According to optB88-vdW, Sr3TiFe2O9 in P-3m1 has an electronic DOS in a window of about ±0.4 eV centered on the Fermi energy of 0.263 states/eV per atom, a near-E_F spin polarization of -16.37 % and a highest spin moment of any atom of 2.747 μ_B. At the hybrid DFT (HSE06) level, a Cd atom occupying a Zn lattice site (CdZn) (next to 4 Hf, 4 Y and 3 Zn) in Y2Hf3Zn2 in R3m (1/8 substitution) (remark: doubtful: it includes the strain energy of another functional's geometry) shows a substitutional energy of 0.27 eV. According to DFT-PBEsol, the Y3AsS2 (100) surface in Immm (7.9 Å thick film) has a surface energy γ of 1.29 J/m². According to DFT-PBEsol, ZnHfN2 in R-3m has a lowest Γ-point phonon frequency excluding acoustic modes (imaginary reported as negative) of 89.15 cm^-1, a one-third of the trace of the high-frequency dielectric tensor of 8.145, a static refractive index n(0) averaged over directions of 2.854 and an optical anisotropy Δn (n_e − n_o) of 0.062. At the MS-B86bl level, a Cl atom occupying a Te lattice site (ClTe) (next to 3 Bi and 3 Sb) in BiSb3Te3 in C2/m (1/18 substitution) shows a theoretical electronic gap between occupied and empty levels of 0.000 eV. At the DFT (r2SCAN) level, MgScTi4Co6 in I4/mmm shows a formation energy per atom of -0.36 eV atom⁻¹. At the DFT-PBEsol level, a slab model of the (001) surface of MgY2Se3 (thickness: approx. 9 Å, indexing: ordered cell, substitution: Lu for outermost Y) shows a work function of 2.49 eV. According to vdW-DF-C09, a La atom occupying a Zr lattice site (LaZr) (site 2 of 2) in ZrSnS3Se in P3m1 (1/6 substitution) (remark: doubtful) has a net magnetic moment of the simulation cell (spin only) of 0.339 μ_B and a highest spin moment of any atom of 0.079 μ_B. According to HSE12, 3C-GaP has a theoretical largest gap near E_F of 2.513 eV and a theoretical electronic gap between occupied and empty levels of 2.513 eV. When it is measured, the band gap is 2.25 eV (p-type). At the DFT (r2SCAN) level, a F atom occupying an O lattice site (FO) (next to 1 Ga and 1 Ta) in catangasite (Ca3Ga3Si2TaO14) (1/28 substitution) shows a length of lattice vector a of 8.081 Å, a unit cell dimension c of 5.054 Å, a ⟨d⟩ from the doped site to its 2 NNs of 2.095 Å and a relative change in mean atomic volume of 0.844 %. According to DFT-PBEsol, the TiMo3Ga2C2 (11-20) surface in P3m1 (6.1 Å thick film) has a work function of 3.88 eV. According to PET-OMat-S+D3(BJ) (machine-learned potential), CdCl2-type MgCl2 has an atomic volume of 22.0 Å³/atom. Measurements on MgCl2 (R-3m) find a volume of 21.88 Å³/atom (diffraction).